First-principles data

compound & space group & system & functional & remark & result & observed \\
\hline
ZrGe & Cmcm & (001) biaxial strain, ε = -3% & HSE06 hybrid DFT & - & calculated energy gap 0.00 eV & unstrained ZrGe (Pnma): band gap 0 eV (metallic, no gap) \\
TiCu2Al & Fm-3m & - & r2SCAN meta-GGA & - & average volume per atom 13.4 Å³/atom & volume 13.66 Å³/atom (diffraction) \\
ZnLaAs & P6₃/mmc & - & PET-MAD-S 1.6 (machine-learned potential) & without LO-TO splitting & highest Γ-point phonon frequency 220 cm^-1 & - \\
MoP₂ & Cmc2₁ & uniaxial strain ∥ [100]: -1.5%, transverse dimensions constant & PET-OMat-S (machine-learned potential) & - & lowest zone-center optical phonon frequency (negative if imaginary) 181.8 cm^-1 & - \\
AlHf₂O & P6₃/mmc & - & mBEEF & doubtful: it includes the strain energy of another functional's geometry & formation enthalpy -1.41 eV per atom & - \\
delta′-NbN & P6₃/mmc & +1.6% axial strain in the [0001] direction & r2SCAN meta-GGA & - & average volume per atom 10.8 Å³/atom & unstrained NbN (P63/mmc): volume 10.55 Å³/atom (diffraction) \\
CaHe2ZrF6 & Fm-3m & - & DFT (PBEsol) & - & bulk modulus 59 GPa & - \\
InAg₄Sr & F-43m & - & DFT (PBEsol) & - & Drude ħω_p (rms average over x, y and z) 5.003 eV; (ρλ)_avg over directions 13.55 10⁻¹⁶ Ω m²; Poisson's ratio (Hill) 0.339; longitudinal sound velocity vl (polycrystalline) 3.618 km/s; shear sound speed (polycrystalline) 1.787 km/s; Debye temperature from elastic wave velocities 217.6 K & - \\
TlKSi & P-6m2 & - & r2SCAN meta-GGA & - & DOS within ~0.2 eV of EF 0.077 states/eV per atom & - \\
ZrIn2Ga & P4/mmm & - & r2SCAN meta-GGA & - & DOS within ~0.2 eV of EF 0.374 states/eV per atom; Fermi-surface average of vF 6.908 10⁵ m/s; Drude ħω_p (rms average over x, y and z) 5.476 eV; ħω_p,ab 5.587 eV; intraband plasma frequency ωp (E ∥ c) 5.249 eV; (ρλ)_avg over directions 13.87 10⁻¹⁶ Ω m² & - \\
AlNi₄Co₂Ge₅ & I4/mmm & - & DFT (PBEsol) & - & net magnetic moment μ 0.07 μB/atom & - \\
Pb2Ge3C & Cm & - & r²SCAN+SOC & - & formation enthalpy 0.57 eV per atom & - \\
NiPtRhW & I-4m2 & - & PET-OMat-S (machine-learned potential) & - & average volume per atom 14.0 Å³/atom & - \\
PdTeSe & P2₁/c & - & r²SCAN+rVV10 & without LO-TO splitting & highest Γ-point phonon frequency 228 cm^-1 & - \\
Zn₂AuCa & R3m & - & DFT-LDA & - & average volume per atom 19.4 Å³/atom & - \\
SnPbIn₂Rb₂ & P4mm & - & DFT (PBEsol) & - & Hill shear modulus 9.23 GPa; VRH Young's modulus 23.75 GPa; elastic tensor component C11 34.99 GPa; elastic tensor component C12 20.70 GPa; elastic tensor component C13 9.79 GPa; elastic tensor component C33 23.73 GPa & - \\